Simulation summary

## Ga2NAs (space group P-4m2, no. 115)
PET-OMat-S+D3(BJ) (machine-learned potential) results
volume: 16.6 Å³/atom

## Y2Ni4Si2AsP (space group Amm2)
DFT-PBEsol results
volume: 14.5 Å³/atom

## MgZrIrCo (space group F-43m, no. 216)
DFT (r2SCAN) results
volume: 15.5 Å³/atom

## spinel nickel germanate, under an applied pressure of 8 GPa
hybrid DFT (HSE06) results
volume: 9.6 Å³/atom

## Al2Ga2PAs2Sb (space group P1, no. 1)
r2SCANh results
volume: 23.5 Å³/atom

## Ba2CoAuN (space group P4/mmm, no. 123)
optB88-vdW results
volume: 23.4 Å³/atom

## chalcopyrite copper aluminum diselenide, (100) biaxial strain, ε = +1%
DFT-PBEsol results
volume: 21.4 Å³/atom
experiment: unstrained CuAlSe2 (I-42d): volume 21.54 Å³/atom (diffraction)

## Ti2TaMoNb2C6 (space group C2, no. 5), (001) biaxial strain, ε = -1%
DFT (r2SCAN) results
volume: 10.6 Å³/atom